Computed values

| crystal | symmetry | system | expt. | functional | remark | result |
|---|---|---|---|---|---|---|
| RbNiPF6 | P3 | - | - | PBEsol | - | lowest optical-branch frequency at the BZ center (negative for an imaginary mode) 42.37 cm-1 |
| CuSiS3 | C2/m | - | - | HSE06 | doubtful | calculated energy band gap 0.96 eV |
| ordered Ga₀.₅Al₀.₅BP₂ | Amm2 | under biaxial strain of -2% in the (001) plane | - | PET-MAD-S 1.6 (machine-learned potential) | - | strain energy per atom 8.547 meV per atom; avg. in-plane stress (+ = tension) -4.501 GPa |
| VCoGe | P63/mmc | -2.4% biaxial strain in the (0001) plane | - | AM05 | - | volume 11.8 Å³/atom |
| AgTiZr | I4mm | - | - | optPBE-vdW | - | formation energy from the elements -0.07 eV atom⁻¹ |
| ordered Hf₀.₂₅Ti₀.₇₅N | Pmmm | - | - | HISS | - | calculated energy band gap 0.00 eV |
| AgAuCo₂Si₄Sr₂ | C222 | - | - | SevenNet-l3i5 (machine-learned potential) | - | arithmetic mean of the Voigt and Reuss shear moduli 31.62 GPa; VRH Young's modulus 84.45 GPa; isotropic Poisson ratio (VRH) 0.336; longitudinal sound velocity vl (polycrystalline) 4.452 km s⁻¹; isotropic aggregate VS 2.215 km s⁻¹; θD from the mean sound velocity 280.8 K |
| CdSnTe₄Zn₂ | I4̄ | uniaxial strain ε = +0.75% along [001] | - | r2SCANh | - | calculated minimum direct energy gap 1.907 eV; strain energy per atom 0.110 meV per atom; uniaxial stress (+ tensile, − compressive) 0.137 GPa |
| In4SnO8 | C2/m | -0.8% uniaxial strain along [001] | - | PBEsol | doubtful | mean electronic dielectric constant ε∞ 4.605; mean long-wavelength refractive index 2.146 |
| Mo₄Nb₃Ta₂ | P3̄m1 | - | - | MACE-MPA-0 (machine-learned potential) | without LO-TO splitting | highest phonon wavenumber at q = 0 (without LO–TO splitting) 229 cm-1 |
| B₃N₂Sb | P3m1 | - | - | r²SCAN | - | D_calc 4.903 g/cc; mean nearest-neighbor separation 1.695 Å; a-axis length 2.706 Å; c lattice constant 9.729 Å; average distance from the Sb site to its 4 nearest neighbors 2.627 Å |
| BC8 Si | - | - | volume = 18.26 Å³/atom (diffraction) | PET-MAD-S 1.6 (machine-learned potential) | - | volume 18.4 Å³/atom |
| ordered Zn₀.₅Cd₀.₅At₂ | P222₁ | +3.6% [010]/[001] shear strain | - | r²SCAN | - | calculated minimum direct energy gap 2.114 eV |
| GaHfPdRu | I4̄m2 | - | - | HSE06 | - | θD from the mean sound velocity 338.0 K |
| La3ScS | Pm-3m | - | - | LDA | - | arithmetic mean of the Voigt and Reuss shear moduli 26.74 GPa; VRH Young's modulus 68.98 GPa; single-crystal elastic constant C11 126.7 GPa; single-crystal elastic constant C12 18.70 GPa; single-crystal elastic constant C44 16.01 GPa; isotropic Poisson ratio (VRH) 0.290 |
| Ag₂HgS₄Sn | I4̄2m | - | - | HSE06 | - | electron band mass 0.13 m_0 |